DFT results

[HSE06@PBE] Ba2LaO6Sb (Fm-3m): theoretical Eg = 5.90 eV
[PBE] CrRh6B3 (chromium rhodium boride) (Cm): V/N = 11.6 Å³/atom
[PBE] ClFSr (F-43m): V/N = 23.6 Å³/atom [observed: ClFSr (P4/nmm): volume = 19.74 Å³/atom (diffraction)]
[SevenNet-l3i5 (machine-learned potential)] Mn2ZrTiO6 (manganese zirconium titanium oxide) (R3): C44 = 40.07 GPa, polycrystalline Poisson's ratio ν (Hill average) = 0.349, longitudinal wave velocity of the polycrystalline aggregate = 6.686 km s⁻¹, polycrystalline transverse sound velocity = 3.222 km s⁻¹, elastic-constant Debye temperature TD = 471.3 K
[LAK] Pb3HgSnS5 (lead mercury tin sulfide) (I4mm), pressure: 2 GPa: theoretical Eg = 0.00 eV
[PBE] HfZrS4 (hafnium zirconium sulfide), two-dimensional crystal, +6% in-plane biaxial strain: E_vac − E_CBM = 5.00 eV
[PBEsol] HfSnO4 (R-3m): V/N = 10.8 Å³/atom
[PBEsol] KMgP (potassium magnesium phosphide) (P4/nmm) (remark: without LO-TO splitting): ω_max(Γ) = 342 cm-1
[PBE+U+D4] Tl2AuCuO2 (thallium gold copper oxide) (C2/m) (remark: doubtful: it relaxed to a cell whose proportions differ from the given one's by over 8%): B0 = 22 GPa
[LDA] YGa2 intermetallic (P6/mmm): theoretical Eg = 0.00 eV [observed: band gap = 0 eV (C32, a metal, no gap)]
[PBE] Co3GePdSi3 (R3): cell parameter a = 6.448 angstrom, cell parameter along the c axis = 8.088 angstrom, density = 7.528 g/cm³, mean NN distance = 2.359 angstrom
[PBE] MgNb3 intermetallic (Pm-3n), (001) in-plane biaxial strain of +2%: density of states N(E) averaged over approximately EF ± 0.2 eV = 1.269 states/eV per atom
[r2SCAN] FeCu4 intermetallic (R-3m): magnetic moment = 0.57 μB per atom [observed: Fe0.2Cu0.8 (alloy, fcc, Fm-3m): saturation moment per atom = 0.61 μB (nanostructure, per Fe atom, extrapolated to 0 K, nanocrystalline metastable alloy, magnetization)]
[PBE] γ''-NbNi3: density of states N(E) averaged over approximately EF ± 0.2 eV = 0.435 states/eV per atom, Fermi velocity averaged over the Fermi surface = 3.924 10⁵ m/s
[r2SCAN] Pb5S2Se3 (R-3m): V/N = 28.1 Å³/atom
[PET-OMat-S (machine-learned potential)] K2MgZnH6 (potassium magnesium zinc hydride) (Fm-3m): G_Hill = 30.28 GPa, isotropic Young's modulus in the Voigt–Reuss–Hill (VRH) scheme = 72.01 GPa, C11 = 63.50 GPa, C12 = 26.16 GPa, C44 = 41.87 GPa
[PBE] Co2Pd (P-3m1), -0.75% biaxial strain in the (0001) plane: density of states N(E) averaged over approximately EF ± 0.2 eV = 0.768 states/eV per atom, Fermi velocity averaged over the Fermi surface = 4.165 10⁵ m/s, DOS spin polarization near EF = -57.30 %, largest atomic spin magnetic moment = 1.754 μB
[LDA] Sc2Pd3Al3 intermetallic (P-4m2), (001) in-plane biaxial strain of +2.25%: density of states N(E) averaged over approximately EF ± 0.2 eV = 0.788 states/eV per atom
[PBE] stannous fluoride (P41212), +0.8% [100] uniaxial strain: cell parameter along the c axis = 8.579 angstrom, density = 4.327 g/cm³, mean NN distance = 2.119 angstrom, d_min(Sn–first shell) = 2.119 angstrom, first-shell Sn bond distance (max.) = 2.369 angstrom, mean lateral strain ε_lat = -0.272 % [observed: unstrained SnF2 (monoclinic, C2/c): density = 4.87 g/cm³ (single crystal)]
[PBEsol] ZrNCl, sheet, +1.5% uniaxial strain in its plane, at right angles to a shortest lattice vector, other dimensions held: E_strain = 1.710 meV per atom, σ2D (uniaxial, tensile positive) = 2.235 N/m
[HSE06@PBE] HfZrGeSiO8 (I-4), +0.75% uniaxial strain along [100]: theoretical Eg = 6.07 eV
[LDA+SOC] ZrSe2 (Fm-3m): Fermi velocity averaged over the Fermi surface = 3.218 10⁵ m/s
[PBEsol] Cs2CdPbF6 (Fm-3m): cell parameter a = 9.271 angstrom, density = 5.829 g/cm³, mean NN distance = 2.458 angstrom
[MACE-MPA-0 (machine-learned potential)] AlAsB2P2 (P3m1), (10-10) in-plane biaxial strain of +3%: V/N = 15.1 Å³/atom